First-principles data

r²SCAN run on In6GaP2Sb5 (space group R3m) finished: lattice constant a = 4.470 angstrom, unit cell dimension c = 76.82 angstrom, crystallographic density D_x = 5.356 g/cm³, average nearest-neighbour interatomic distance = 2.685 angstrom, d_min(Sb–first shell) = 2.782 angstrom, longest center-to-vertex distance in the Sb coordination polyhedron = 2.843 angstrom
OFR2 run on MnCu4In (space group F-43m), ferromagnetic alignment finished: mean atomic volume = 13.5 Å3/atom
HSE06 run on Ti5CuNi2 (space group I4/mmm) finished: calculated bandgap = 0.00 eV
r²SCAN run on Be2Cd3SSe4 (space group I-4m2) finished: hole effective mass (harmonic mean over directions) = 0.356 m_e
r²SCAN run on ordered Ti0.75Zr0.25C (space group Cmmm) finished: crystallographic density D_x = 5.369 g/cm³, average nearest-neighbour interatomic distance = 2.194 angstrom, lattice constant a = 6.275 angstrom, lattice parameter b = 8.871 angstrom, unit cell dimension c = 3.143 angstrom, average distance from the Zr site to its 6 nearest neighbors = 2.269 angstrom
rVV10 run on C10H8Br2Cl2N2Pd (space group P-1) finished: ΔE_f = -0.18 eV/atom
r²SCAN run on TiSiC2 (space group P63mc), -0.75% uniaxial strain along [11-20] (remark: doubtful) finished: hole effective mass (harmonic mean over directions) = 1.496 m_e
r²SCAN run on LaAsS4 (space group I4_1/a) finished: crystallographic density D_x = 3.991 g/cm³, average nearest-neighbour interatomic distance = 2.308 angstrom, lattice constant a = 6.253 angstrom, unit cell dimension c = 14.56 angstrom, average distance from the As site to its 4 nearest neighbors = 2.183 angstrom
HSE06+BSE run on Cs3GaF6 (space group I4/mmm) finished: binding energy of the first direct exciton = 1.402 eV, strong optical absorption onset E_onset at 10 μm⁻¹ = 6.519 eV, reflectivity at 589 nm = 4.888 %, index of refraction n for 589 nm light = 1.568
r²SCAN+D4 run on CO2 phase III, (010)-plane biaxial strain: +2.25%, cell clamped out of plane finished: calculated bandgap = 7.28 eV
r²SCAN+rVV10 run on MnTe2 (space group R-3m), under biaxial strain of -2.4% in the (0001) plane finished: mean atomic volume = 26.2 Å3/atom [measured: unstrained MnTe2 (Pa-3): volume 27.89 Å³/atom (diffraction)]
SevenNet-0 (machine-learned potential) run on TaVCN (space group R-3m) finished: Voigt–Reuss–Hill shear modulus = 59.14 GPa, isotropic Young's modulus in the Voigt–Reuss–Hill (VRH) scheme = 164.1 GPa, second-order elastic constant C11 = 320.4 GPa, second-order elastic constant C12 = 228.6 GPa, second-order elastic constant C13 = 196.0 GPa, second-order elastic constant C33 = 303.2 GPa